DFT results

Task: estimate the DFT-PBEsol result for the hexagonal ZrTi2 (10-10) surface [#191] (16.1 Å slab).
Answer: theoretical energy gap 0.00 eV

Q: What does HSE06@PBE give for the trigonal GeSi5 (11-20) surface [#156] (7.8 Å thick hydrogen-passivated film)?
A: The theoretical energy gap is 1.87 eV.

Task: estimate the PBE+D3(BJ) result for a two-dimensional (2D) nanosheet of trigonal ordered In0.5Ga0.5S [#156] (1-layer-thick film).
Answer: theoretical energy gap 2.00 eV

Task: estimate the DFT-HSE06 result for a two-dimensional (2D) nanosheet of 2H-WSSe [#186] (3-layer-thick film).
Answer: theoretical energy gap 0.94 eV
When WSSe (P3m1) is measured, the optical gap is 1.9 eV (film, 1 layer, 0 K, photoluminescence).